Calculated properties

C2H4AlCl4Cu [Pna21] / r2SCAN+rVV10 / calculated band gap 3.86 eV
Sc2MnNi9 [P4/mmm] / DFT (r2SCAN) / λ at the reflectance dip 420 nm / dip reflectivity R$_{dip}$ 56 %
cesium lead tantalum chloride Cs$_{2}$PbTa$_{6}$Cl$_{18}$ [No. 148] / DFT (r2SCAN) / elastic constant C$_{11}$ 35.2 GPa / elastic constant C$_{12}$ 11.0 GPa / elastic constant C$_{13}$ 15.5 GPa / elastic constant C$_{33}$ 43.1 GPa / elastic constant C$_{44}$ 14.8 GPa / elastic constant C$_{14}$ -2.0 GPa
intermetallic TiPtGa [No. 194] / DFT (r2SCAN) / Ti 3d partial density of states at the Fermi level per eV per Ti atom 0.82 / Pt 5d partial density of states at the Fermi level per eV per Pt atom 0.19 / Ga 4s partial density of states at the Fermi level per eV per Ga atom 0.017 / Ga 4p partial density of states at the Fermi level per eV per Ga atom 0.19
intermetallic Pd$_{2}$PtIn [No. 123] / DFT (r2SCAN) / elastic constant C$_{11}$ 220 GPa / elastic constant C$_{12}$ 160 GPa / elastic constant C$_{13}$ 159 GPa / elastic constant C$_{33}$ 220 GPa / elastic constant C$_{44}$ 78.1 GPa / elastic constant C$_{66}$ 67.5 GPa
yttrium iron phosphide YFe$_{5}$P$_{3}$ [No. 62] / DFT (r2SCAN) / nearest-neighbour Fe–P distance 2.27 angstrom / nearest-neighbour Y–P distance 2.82 angstrom
intermetallic In$_{3}$Ga$_{8}$Sn [No. 160] / DFT (r2SCAN) / density of states at the Fermi energy 0.45 per eV per atom
C13H12AlCl3N2 [P-1, triclinic] / hybrid DFT (HSE06) / calculated smallest direct band-gap energy E$_{g}$,dir 4.00 eV / calculated E$_{gap}$ with SO coupling 4.00 eV
LaYAu2 [P4/mmm] / DFT (r2SCAN) / atomic volume 24.9 Å³ per atom
nickel iridium silicide Ni$_{2}$IrSi [No. 123] / DFT (r2SCAN) / ε$_{2}$ at 0.5 eV excluding the intraband (Drude) term 57 / ε$_{2}$ at 0.75 eV excluding the intraband (Drude) term 48 / ε$_{2}$ at 1 eV excluding the intraband (Drude) term 52 / ε$_{2}$ at 1.25 eV excluding the intraband (Drude) term 52 / ε$_{2}$ at 1.5 eV excluding the intraband (Drude) term 38 / ε$_{2}$ at 2 eV excluding the intraband (Drude) term 34
BiSb$_{3}$Te$_{6}$ [No. 8] / r2SCAN+rVV10 / rigidity modulus 19.5 GPa / modulus of elasticity 48.3 GPa / Poisson's ratio 0.24 / density 6.66 g/cm3 / bulk modulus B 28.1 GPa / universal elastic anisotropy (A$_{U}$) 1.7 [measured: BiSb3Te6 (alloy, R-3m): shear modulus = 20 GPa (ultrasonic pulse-echo), bulk modulus = 39 GPa (ultrasonic pulse-echo); Bi0.5Sb1.5Te3 (alloy, R-3m): Young's modulus = 44 GPa (polycrystal, zone melted, normal to growth direction, PEM), Poisson's ratio = 0.28 (polycrystal, hot pressed)]
KSr2NbO5 [Immm] / DFT (r2SCAN) / ΔE(VB1–VB2) 0.18 eV